1. Ni2PdIn [P4/mmm, #123], constrained to the Ni2AuIn lattice: LDA+SOC theoretical energy gap 0.00 eV
2. defect chalcopyrite zinc indium telluride: DFT (PBEsol) theoretical energy gap 0.85 eV; vs measured: band gap = 1.4 eV (roughly, a direct gap, at an unstated temperature, by optical absorption)
3. Mo5W [P4/mmm, #123], constrained to the Ta5W lattice: hybrid DFT (HSE06) theoretical energy gap 0.00 eV
4. Sn5SSe2Te2 [R3m, #160], constrained to the Pb5SSe2Te2 lattice: TASK theoretical energy gap 0.57 eV
5. Ba4Zn5Bi [C2/m]: DFT (r2SCAN) theoretical energy gap 0.00 eV
6. BaAgSi6 [P4/mmm], on the lattice of BaAgGa6: HISS+SOC theoretical energy gap 0.00 eV
7. Ca4N2ClI [P-6m2, #187], ε_[11-20] = -3%, uniaxial: GW (G0W0@r2SCAN) theoretical energy gap 3.72 eV
8. In2SnI4 [C2/m, #12]: hybrid DFT (HSE06) theoretical energy gap 1.90 eV
9. HfNbMo2 [Pm, #6], constrained to the TiNbMo2 lattice: DFT-LDA theoretical energy gap 0.00 eV
10. AgIn2S3I [Cm, #8]: DD-r2SCANH theoretical energy gap 2.30 eV
11. Ga2O3 [Pbcn], -2% uniaxial strain along [001]: GW (G0W0@r2SCAN) theoretical energy gap 4.63 eV; vs measured: unstrained Ga2O3 (β, monoclinic): band gap = 4.6 eV (direct, approximate)
12. NbW3 [Immm, #71], at 8 GPa: hybrid DFT (HSE06) theoretical energy gap 0.00 eV
13. BaSc2Zn2 [Cmmm, #65]: hybrid DFT (HSE06) theoretical energy gap 0.00 eV
14. Sn5Ge2Si3 [Imm2]: DFT (r2SCAN) theoretical energy gap 0.00 eV
15. anti-Ruddlesden–Popper Ca4As2O, constrained to the Ca4P2O lattice: DFT (r2SCAN) theoretical energy gap 1.45 eV
16. SiO2 [I-42d]: PBEsol0 theoretical energy gap 8.46 eV; vs measured: SiO2 (amorphous, fused silica): band gap = 9.0 eV (298 K)
17. Ca2SnI6 [C2/m, #12]: r2SCAN+rVV10 theoretical energy gap 2.70 eV
18. WTe3Se8 [R-3m, #166], at 3 GPa: HISS theoretical energy gap 0.00 eV
19. Cu4Zn2Si2Se5S3 [P1, #1], strained +2.25% in shear between [001] and [100]: GW (G0W0@HSE06) theoretical energy gap 2.18 eV
20. PbCdSe2 [R-3m], -1% uniaxial strain along [0001]: r2SCANh theoretical energy gap 1.11 eV
21. BSCl [P21/m]: r2SCAN+D3(BJ) theoretical energy gap 2.54 eV
22. Zr2CoIr3In2 [C222], +3% biaxial strain in the (010) plane: HSEsol theoretical energy gap 0.00 eV
23. MgTiTa [P4/nmm, #129]: HSE12s theoretical energy gap 0.00 eV
24. InGa5Se5S [Cm, #8], at 3 GPa: DFT-LDA theoretical energy gap 0.71 eV
25. HP-LaPdSn, ε_[11-20] = +1.5%, uniaxial: PBEsol+DMFT theoretical energy gap 0.00 eV
26. Mn2FeGa [F-43m]: hybrid DFT (HSE06) theoretical energy gap 0.00 eV
27. Pd [Fm-3m], +1.5% biaxial strain in the (111) plane: DFT-LDA theoretical energy gap 0.00 eV; vs measured: unstrained Pd (Fm-3m): band gap = 0 eV (a metal, no gap)
28. Rb2KTcO4 [I-4]: revPBE0 theoretical energy gap 2.91 eV
29. AgInGa [Ima2, #46]: rMGGAC theoretical energy gap 0.00 eV
30. Zr3NiO [Cmcm], +1% biaxial strain in the (001) plane: DFT-LDA theoretical energy gap 0.00 eV
31. LaHTeSe [Pm, #6]: DFT (r2SCAN) theoretical energy gap 2.11 eV
32. magnesium acetylide [C2/m, #12]: DFT (PBEsol) theoretical energy gap 2.15 eV